Simulation summary

Task: estimate the MACE-MPA-0 (machine-learned potential) result for Y2InGa5 (space group I4/mmm).
Answer: elastic constant C44 44.62 GPa, Poisson's ratio (Hill average) 0.250, longitudinal speed of sound in a polycrystal 4.176 km/s, transverse speed of sound in a polycrystal 2.412 km/s and elastic Debye temperature 290.6 K

Q: What does MACE-MPA-0 (machine-learned potential) give for ScGa2AlO6 (space group R3)?
A: The elastic constant C44 is 78.51 GPa, the Poisson's ratio (Hill average) is 0.300, the longitudinal speed of sound in a polycrystal is 7.748 km/s, the transverse speed of sound in a polycrystal is 4.140 km/s and the elastic Debye temperature is 637.1 K.

Task: estimate the PBE result for trigonal Cd<sub>2</sub>HgS<sub>2</sub>Se (space group #156).
Answer: elastic constant C44 13.48 GPa, Poisson's ratio (Hill average) 0.355, longitudinal speed of sound in a polycrystal 3.510 km/s, transverse speed of sound in a polycrystal 1.662 km/s and elastic Debye temperature 184.2 K

Task: estimate the rigid-ion Morse (force field) result for tetragonal GeSiO<sub>4</sub> (space group #82) (remark: doubtful).
Answer: elastic constant C44 62.72 GPa, Poisson's ratio (Hill average) 0.350, longitudinal speed of sound in a polycrystal 8.585 km/s, transverse speed of sound in a polycrystal 4.124 km/s and elastic Debye temperature 518.5 K

Q: What does PET-OMat-S (machine-learned potential) give for RhCu (space group P-6m2)?
A: The elastic constant C44 is 49.40 GPa, the Poisson's ratio (Hill average) is 0.333, the longitudinal speed of sound in a polycrystal is 5.147 km/s, the transverse speed of sound in a polycrystal is 2.575 km/s and the elastic Debye temperature is 363.8 K.

As measured, Cr (Im-3m) has a C44 of 101 GPa (single crystal), a Poisson's ratio of 0.2134 (cubic, 298 K), a longitudinal speed of sound of 6608 m/s (293 K), a transverse speed of sound of 4000 m/s (polycrystal) and a Debye temperature of 630 K (bcc).
Task: estimate the r2SCAN result for α-chromium.
Answer: elastic constant C44 98.82 GPa, Poisson's ratio (Hill average) 0.299, longitudinal speed of sound in a polycrystal 7.740 km/s, transverse speed of sound in a polycrystal 4.144 km/s and elastic Debye temperature 615.7 K

Task: estimate the MACE-MPA-0+D3(BJ) (machine-learned potential) result for MoSSe (space group P-3m1).
Answer: elastic constant C44 9.93 GPa and Poisson's ratio (Hill average) 0.273

Task: estimate the PET-OMat-S (machine-learned potential) result for Mo2VN3 (space group P-6).
Answer: elastic constant C44 88.33 GPa

Task: estimate the PET-OMat-S (machine-learned potential) result for tetragonal Ba<sub>2</sub>VNiO<sub>6</sub> (space group #123).
Answer: elastic constant C44 85.28 GPa

Task: estimate the SevenNet-l3i5 (machine-learned potential) result for rhombohedral AuAg<sub>3</sub>In (space group #160).
Answer: elastic constant C44 7.74 GPa, Poisson's ratio (Hill average) 0.452, longitudinal speed of sound in a polycrystal 2.821 km/s, transverse speed of sound in a polycrystal 0.834 km/s and elastic Debye temperature 105.6 K

Task: estimate the GFN1-xTB (tight binding) result for trigonal Ga<sub>5</sub>InAs<sub>6</sub> (space group #156).
Answer: elastic constant C44 22.83 GPa

Task: estimate the MACE-MPA-0 (machine-learned potential) result for Sr2TiIrO6 (space group P4/mmm).
Answer: elastic constant C44 67.25 GPa, Poisson's ratio (Hill average) 0.310, longitudinal speed of sound in a polycrystal 6.315 km/s, transverse speed of sound in a polycrystal 3.313 km/s and elastic Debye temperature 475.1 K

Task: estimate the PET-OMat-S (machine-learned potential) result for trigonal Rh<sub>2</sub>PtNi (space group #156).
Answer: elastic constant C44 56.74 GPa, Poisson's ratio (Hill average) 0.337, longitudinal speed of sound in a polycrystal 4.947 km/s, transverse speed of sound in a polycrystal 2.450 km/s and elastic Debye temperature 340.9 K

Q: What does MACE-MPA-0 (machine-learned potential) give for tetragonal Pb<sub>2</sub>Sn<sub>2</sub>SeTe<sub>3</sub> (space group #123)?
A: The elastic constant C44 is 11.70 GPa.

Q: What does MACE-MPA-0 (machine-learned potential) give for Pb2AlTaO6 (space group P4/mmm)?
A: The elastic constant C44 is 105.3 GPa, the Poisson's ratio (Hill average) is 0.262, the longitudinal speed of sound in a polycrystal is 5.633 km/s, the transverse speed of sound in a polycrystal is 3.199 km/s and the elastic Debye temperature is 453.8 K.

Q: What does MACE-MPA-0 (machine-learned potential) give for BaSrGe2O6 (space group P4/mmm)?
A: The elastic constant C44 is 140.3 GPa, the Poisson's ratio (Hill average) is 0.221, the longitudinal speed of sound in a polycrystal is 6.857 km/s, the transverse speed of sound in a polycrystal is 4.106 km/s and the elastic Debye temperature is 590.6 K.

Task: estimate the MACE-MPA-0+D3(BJ) (machine-learned potential) result for Mg3Zn2O5 (space group R-3m).
Answer: elastic constant C44 77.89 GPa

Task: estimate the PBEsol result for cubic Li<sub>3</sub>In (space group #225) (fixed Li<sub>3</sub>Cd cell).
Answer: elastic constant C44 28.68 GPa and Poisson's ratio (Hill average) 0.253

Q: What does MACE-MPA-0 (machine-learned potential) give for hexagonal Au<sub>2</sub>MgInSn (space group #187)?
A: The elastic constant C44 is 18.86 GPa.

Task: estimate the MACE-MPA-0 (machine-learned potential) result for trigonal Mn<sub>2</sub>OTe (space group #156) (remark: doubtful: it relaxed to a cell whose proportions differ from the given one's by over 8%).
Answer: elastic constant C44 6.30 GPa, Poisson's ratio (Hill average) 0.392, longitudinal speed of sound in a polycrystal 3.644 km/s, transverse speed of sound in a polycrystal 1.536 km/s and elastic Debye temperature 185.9 K

Q: What does PET-OMAD-S (machine-learned potential) give for tetragonal Ga<sub>2</sub>NAs (space group #115)?
A: The elastic constant C44 is 64.00 GPa, the Poisson's ratio (Hill average) is 0.256, the Vickers hardness (empirical estimate) is 9.136 GPa, the longitudinal speed of sound in a polycrystal is 5.651 km/s, the transverse speed of sound in a polycrystal is 3.237 km/s and the elastic Debye temperature is 421.2 K.

Q: What does Stillinger-Weber (force field) give for trigonal Cd<sub>3</sub>Zn<sub>3</sub>SSe<sub>5</sub> (space group #156)?
A: The elastic constant C44 is 28.95 GPa, the Poisson's ratio (Hill average) is 0.283, the longitudinal speed of sound in a polycrystal is 4.477 km/s, the transverse speed of sound in a polycrystal is 2.463 km/s and the elastic Debye temperature is 281.0 K.

In experiments on W (Im-3m), the C44 is 157 GPa (bcc, single crystal), the Poisson's ratio is 0.28 (polycrystal, 295 K), the longitudinal speed of sound is 5.41 km/s (bulk (plate) velocity, drawn), the transverse speed of sound is 2.873 km/s and the Debye temperature is 310 K (bcc, 298 K).
Q: What does LDA give for body-centered cubic tungsten?
A: The elastic constant C44 is 151.6 GPa, the Poisson's ratio (Hill average) is 0.296, the longitudinal speed of sound in a polycrystal is 5.283 km/s, the transverse speed of sound in a polycrystal is 2.845 km/s and the elastic Debye temperature is 379.2 K.

Task: estimate the MEAM (force field) result for tetragonal MnFe<sub>6</sub>Co (space group #123).
Answer: elastic constant C44 126.2 GPa, Poisson's ratio (Hill average) 0.303, longitudinal speed of sound in a polycrystal 6.018 km/s, transverse speed of sound in a polycrystal 3.198 km/s and elastic Debye temperature 468.2 K